PBEsol+D3(BJ) run on PbGeAs2 in R3m, on the lattice of PbSiAs2 finished: calculated electronic band gap = 0.00 eV
DFT (LDA) run on indium antimonide (InSb) in No. 71 (remark: doubtful: it includes the strain energy of another functional's geometry) finished: E − EWZ = 60.53 meV atom⁻¹
DFT-PBE run on FePtNi2 in P-6m2, +2.4% uniaxial strain along [1-100] finished: total magnetic moment per atom = 1.08 μ_B/atom
r2SCAN+D3(BJ)-ATM run on Mo3ReS5Se3 in No. 156 finished: total magnetic moment per atom = 0.06 μ_B/atom
rev-vdW-DF2 run on AlBN2 in No. 51, at 1.5 GPa finished: unit-cell edge length a = 6.468 Å, length of lattice vector b = 2.744 Å, c = 5.013 Å, mass density = 2.456 g/cm³, average nearest-neighbor distance = 1.540 Å, minimum first-shell coordination distance d_min of N = 1.435 Å
MACE-MPA-0 (machine-learned potential) run on YPbPTe in No. 123 (remark: without LO-TO splitting) finished: maximum zone-center phonon frequency (no LO-TO splitting) = 168 cm^-1
DFT (r2SCAN) run on Ta2NbMoCo8 in P3m1, +1.6% uniaxial strain along [0001] finished: total magnetic moment per atom = 1.27 μ_B/atom
r2SCAN+D3(BJ) run on InGaS2 in No. 186, +1.5% biaxial strain in the (0001) plane finished: average volume per atom = 24.3 Å^3/atom
r2SCAN+D3(BJ) run on NbW3Te8 in No. 6 finished: average volume per atom = 25.7 Å^3/atom
DFT-PBEsol run on GaAl6As6Sb in R3m, -1% biaxial strain in the (0001) plane finished: calculated smallest valence-to-conduction band gap at the same k-point = 0.193 eV
PET-OMat-S+D3(BJ) (machine-learned potential) run on YIn5N6 in No. 164 finished: lowest ω_opt(Γ) (< 0 if imaginary) = 60.44 cm^-1
DFT-PBE run on CoNiGeSi in No. 4, -0.5% biaxial strain in the (100) plane finished: density of states at the Fermi energy = 0.484 states/eV per atom, E_strain = 0.505 meV atom⁻¹, average in-plane normal stress (+ tensile, − compressive) = -1.218 GPa
DFT-PBE run on WTa3Se5Te3 in No. 156 (remark: doubtful: it includes the strain energy of another functional's geometry) finished: formation energy per atom = -0.53 eV atom⁻¹
AM05 run on PtCrO2 in No. 12 finished: density of states within about 0.4 eV of the Fermi energy = 0.204 states/eV per atom, largest atomic spin magnetic moment = 2.558 μB
PBE+D3 run on AgZn2GaO4 in P2/m, at 2 GPa finished: average volume per atom = 11.3 Å^3/atom
MACE-MPA-0 (machine-learned potential) run on Hf3GeO8 in Cmmm finished: formation energy per atom = -3.01 eV atom⁻¹
Tersoff (force field) run on Si5Ge3 in No. 215, at 1.5 GPa finished: average volume per atom = 20.6 Å^3/atom
rVV10 run on GeSb2S2Te2 in No. 160, +1% biaxial strain in the (0001) plane finished: harmonic average of the effective mass of holes over crystal directions = 0.456 m0, E_strain = 1.413 meV atom⁻¹, average in-plane normal stress (+ tensile, − compressive) = 0.793 GPa
DFT-PBEsol run on In6TeS5, free-standing 2D crystal, +1.5% uniaxial strain along a shortest lattice vector (remark: doubtful) finished: conduction band minimum below the vacuum level = 4.51 eV
MACE-MPA-0 (machine-learned potential) run on Al4AsP3 in No. 215, +1.5% biaxial strain in the (111) plane, other dimensions held finished: lowest ω_opt(Γ) (< 0 if imaginary) = 129.6 cm^-1
PET-OMAD-S (machine-learned potential) run on Au3Al in No. 221, on the lattice of Au3Mg finished: polycrystalline longitudinal elastic wave velocity vl = 3.096 km s⁻¹, transverse acoustic velocity vT in polycrystalline form = 0.739 km s⁻¹, θD from elastic constants = 98.17 K
DFT-PBE run on CoBrCl, sheet finished: largest atomic spin magnetic moment = 2.517 μB
PET-OMAD-S (machine-learned potential) run on β-Zr in Im-3m finished: average volume per atom = 21.8 Å^3/atom [measured: volume = 23.72 Å³/atom (diffraction)]
DFT-PBEsol run on Ni3Au3Sn2 in No. 166, -1.5% biaxial strain in the (11-20) plane finished: density of states within about 0.2 eV of the Fermi energy = 0.454 states/eV per atom, E_strain = 2.004 meV atom⁻¹, average in-plane normal stress (+ tensile, − compressive) = -1.484 GPa
r2SCAN+SOC run on PbSi7 in No. 160 (remark: doubtful: it includes the strain energy of another functional's geometry) finished: formation energy per atom = 0.18 eV atom⁻¹
DFT (LDA) run on HfWO4 in No. 4 (remark: doubtful: it includes the strain energy of another functional's geometry) finished: formation energy per atom = -2.97 eV atom⁻¹
RPBE run on RePdAs in No. 157, on the lattice of MnPdAs finished: density of states within about 0.2 eV of the Fermi energy = 0.909 states/eV per atom
HSE06@PBE run on BiSb3Se3Te3, free-standing 2D crystal (remark: doubtful) finished: conduction band minimum below the vacuum level = 4.44 eV
optB88-vdW run on HfZrSn2Se8, free-standing 2D crystal, +2.4% uniaxial strain along a shortest lattice vector, other dimensions held finished: E_vac − EF = 6.18 eV
PBEsol+D3 run on MgZnO2 in No. 156, -0.75% biaxial strain in the (11-20) plane finished: average volume per atom = 11.7 Å^3/atom
DFT (LDA) run on CaZnPF in P-6m2, at 6 GPa finished: calculated smallest valence-to-conduction band gap at the same k-point = 1.957 eV
PBE+D4 run on AlB3N4 in No. 25 finished: average volume per atom = 9.8 Å^3/atom